{"compound": "Mg5ZnS2Se3Te", "space_group": "Pm", "method": "LAK", "calculated band gap [eV]": 2.4}
{"compound": "α-PtO2", "space_group": "P-3m1", "experiment": "PtO2 (P-3m1): band gap 1.3 eV (film, optical)", "method": "HSE03", "calculated band gap [eV]": 2.6}
{"compound": "ZrO2", "system": "(010) film, about 10 Å thick", "method": "DFT (r2SCAN)", "calculated band gap [eV]": 3.7}
{"compound": "SnGe3", "space_group": "R3m", "system": "(11-20) surface, 8.3 Å film, hydrogen-capped", "method": "DFT (LDA)", "calculated band gap [eV]": 0.8}
{"compound": "(001)-oriented alpha-cristobalite SiO2 surface", "system": "8.8 Å slab", "experiment": "bulk SiO2 (phase not stated): band gap 9.0 eV (300 K)", "method": "HSE06@PBE", "calculated band gap [eV]": 5.6}
{"compound": "SnHf2SiO8", "space_group": "I-4m2", "method": "DFT (PBEsol)", "calculated band gap [eV]": 3.3}
{"compound": "(100)-oriented Ga5AsSb4 surface", "space_group": "I-4", "system": "19.0 Å slab", "experiment": "bulk GaAs0.2Sb0.8 (alloy, F-43m): band gap 0.68 eV (polycrystal, 300 K, optical)", "method": "DFT (PBEsol)", "calculated band gap [eV]": 0.6}
{"compound": "MoSSe", "space_group": "P-3m1", "system": "free-standing 2D crystal, 1 ML", "experiment": "MoSSe (P3m1): band gap 1.96 eV (film, 1 layer, 13 K, scanning tunnelling spectroscopy)", "method": "HSE06@PBE", "calculated band gap [eV]": 2.3}
{"compound": "(11-20)-oriented Ga3As2Sb surface", "space_group": "P3m1", "system": "6.2 Å slab", "method": "PBE+D3(BJ)", "calculated band gap [eV]": 0.1}
{"compound": "Sc2OSSe", "space_group": "P63mc", "method": "DFT (PBEsol)", "calculated band gap [eV]": 0.4}
{"compound": "SnGe2SeTe2", "space_group": "P3m1", "system": "(010) surface, 6.3 Å film", "method": "DFT (PBE)", "calculated band gap [eV]": 0.6}
{"compound": "Bi2Au", "system": "(111)-cut slab, thickness ~8 Å, Ag replacing the outermost Bi atoms", "method": "DFT (PBE)", "calculated band gap [eV]": 0.0}
{"compound": "L12 MnPt3", "space_group": "Pm-3m", "method": "DFT (PBE)", "calculated band gap [eV]": 0.0}
{"compound": "Cs2AgInBr2Cl4", "space_group": "I4/mmm", "method": "hybrid DFT (HSE06)", "calculated band gap [eV]": 1.8}
{"compound": "TaNbW2S7O", "space_group": "Cm", "method": "DFT (PBEsol)", "calculated band gap [eV]": 0.0}
{"compound": "2H-LaBr2", "space_group": "P63/mmc", "system": "free-standing 2D crystal, 4-layer slab", "method": "r²SCAN+D3(BJ)", "calculated band gap [eV]": 0.0}
{"compound": "(001)-oriented Ni surface", "space_group": "Fm-3m", "system": "15.6 Å slab", "experiment": "bulk Ni (Fm-3m): band gap 0 eV (a metal, no gap)", "method": "DFT (PBEsol)", "calculated band gap [eV]": 0.0}
{"compound": "GaScN2", "space_group": "R-3m", "method": "HSE03", "calculated band gap [eV]": 2.5}
{"compound": "Bi3LiNa2S6", "space_group": "C2/m", "method": "DFT (r2SCAN)", "calculated band gap [eV]": 1.8}
{"compound": "Y2Si3N4O3", "space_group": "P-421m", "system": "(100) surface, 3.8 Å film", "method": "PBE0@PBE", "calculated band gap [eV]": 4.6}
{"compound": "TiCrS4", "space_group": "P2/m", "method": "rev-vdW-DF2", "calculated band gap [eV]": 0.0}
{"compound": "TiGeSi", "space_group": "C2/c", "method": "DFT (r2SCAN)", "calculated band gap [eV]": 0.0}
{"compound": "(010)-oriented orthorhombic SnS surface", "space_group": "Pnma", "system": "8.1 Å slab", "experiment": "bulk SnS (Pnma): band gap 1.08 eV (300 K, optical absorption)", "method": "DFT (PBE)", "calculated band gap [eV]": 1.1}
{"compound": "(100)-oriented NiCo4Fe2 surface", "space_group": "C2/m", "system": "14.9 Å slab", "method": "DFT (PBEsol)", "calculated band gap [eV]": 0.0}
{"compound": "MoW3Se3S3Te2", "space_group": "Pm", "method": "GW (G0W0@PBE)", "calculated band gap [eV]": 0.9}
{"compound": "rhombohedral GeSe", "space_group": "R3m", "experiment": "GeSe (orthorhombic, Pnma): band gap 1.14 eV (single crystal)", "method": "PBE0@PBE", "calculated band gap [eV]": 1.4}
{"compound": "HfTiO4", "space_group": "P21212", "experiment": "HfTiO4 (orthorhombic, Pbcn): optical gap 3.42 eV (nanostructure, nanocrystalline sputtered film, allowed indirect transition, optical transmission)", "method": "DFT (PBEsol)", "calculated band gap [eV]": 2.7}
{"compound": "Sn5MgO6", "space_group": "Cm", "method": "DFT (LDA)", "calculated band gap [eV]": 0.7}
{"compound": "Li4Mg4AsP3", "space_group": "P-43m", "method": "rev-vdW-DF2", "remark": "doubtful: the pseudopotential, basis or grid may have caused an error", "calculated band gap [eV]": 1.3}
{"compound": "AlBAs2", "space_group": "P-4m2", "method": "DFT (r2SCAN)", "calculated band gap [eV]": 1.0}
{"compound": "(100)-oriented NiSi2 surface", "space_group": "I4/mcm", "system": "5.5 Å slab", "method": "DFT (PBEsol)", "calculated band gap [eV]": 0.0}
{"compound": "(010)-oriented W2GeSi3 surface", "space_group": "Amm2", "system": "4.6 Å slab", "method": "DFT (LDA)", "calculated band gap [eV]": 0.0}